Ga2B4P5O20(PO4) [P-4]
functional: r²SCAN
volume: 12 Å³ per atom

rhombohedral Cd₂Sn₃S₈ [R-3m, No. 166]
functional: r2SCAN+rVV10
volume: 23 Å³ per atom

AcSi2H [P3m1]
functional: r²SCAN
volume: 18 Å³ per atom

hexagonal ScSe [P-6m2, No. 187]
functional: r²SCAN
volume: 21 Å³ per atom
experiment: ScSe (Fm-3m): volume = 20.09 Å³/atom (diffraction)

orthorhombic LiCaAl [Imma, No. 74]
functional: r²SCAN
volume: 23 Å³ per atom

orthorhombic Zr₃VBe₃Si₃ [Amm2, No. 38]
functional: r²SCAN
volume: 15 Å³ per atom

Li5VOF5 [P4/mmm]
functional: HSE
volume: 9 Å³ per atom

monoclinic KSbO₂ [C2/c, No. 15]
functional: HSE
volume: 20 Å³ per atom

MnBr3 [P-31m]
functional: r2SCAN+rVV10
volume: 27 Å³ per atom

orthorhombic YSeI [Pmmn, No. 59]
functional: rev-vdW-DF2
volume: 35 Å³ per atom

Rb2TlBiO3 [R3m]
functional: r²SCAN
volume: 25 Å³ per atom

tetragonal BaRu₂Sb₂ [I4/mmm, No. 139]
functional: GGA-PBEsol
volume: 23 Å³ per atom

PdAsP [Cc]
functional: r2SCAN+rVV10
volume: 18 Å³ per atom

monoclinic Na₂BrO(ClO₂) [Pm, No. 6]
functional: r²SCAN
volume: 19 Å³ per atom

hexagonal Cs₃Au₃Hg [P-62m, No. 189]
functional: optB86b-vdW
volume: 42 Å³ per atom

orthorhombic LiCo₂O₄ [Imma, No. 74]
functional: r2SCAN+U
volume: 9 Å³ per atom

tetragonal Sr₃Au₂O₄Cl₂ [I4/mmm, No. 139]
functional: optB86b-vdW
volume: 18 Å³ per atom

tetragonal PdCu₂H₂ [I-4m2, No. 119]
functional: r²SCAN
volume: 9 Å³ per atom

cubic CsGeCl₃ [Pm-3m, No. 221]
functional: r2SCAN+rVV10
volume: 29 Å³ per atom

rhombohedral Cs₂ZrI₃Cl₃ [R3m, No. 160]
functional: r2SCAN+rVV10
volume: 38 Å³ per atom

RbCaTaO4 [R-3]
functional: r²SCAN
volume: 20 Å³ per atom

tetragonal AcSbO [P4/nmm, No. 129]
functional: r2SCAN+rVV10
volume: 26 Å³ per atom

KBeSb [P63/mmc]
functional: r²SCAN
volume: 28 Å³ per atom

rhombohedral SbTeI [R3m, No. 160]
functional: r2SCAN+D4
volume: 37 Å³ per atom
experiment: SbTeI (C2/m): volume = 34.63 Å³/atom (diffraction)

trigonal ScSiBr [P-3m1, No. 164]
functional: GGA-PBE
volume: 25 Å³ per atom

tetragonal Y₂Ag₂Au [I4/mmm, No. 139]
functional: r²SCAN
volume: 22 Å³ per atom

rhombohedral Ti₂NH [R-3m, No. 166]
functional: r²SCAN
volume: 9 Å³ per atom

monoclinic Si₇PH₇ [Pm, No. 6]
functional: r2SCAN+rVV10
volume: 16 Å³ per atom

cubic HfAuGa [F-43m, No. 216]
functional: r²SCAN
volume: 20 Å³ per atom

Rb3H2(OH) [Pm]
functional: r2SCAN+rVV10
volume: 21 Å³ per atom

tetragonal LaGaN₂ [I-42d, No. 122]
functional: r2SCAN+rVV10
volume: 14 Å³ per atom

KF [Fm-3m]
functional: r2SCAN+rVV10
volume: 18 Å³ per atom
experiment: volume = 19.11 Å³/atom (diffraction)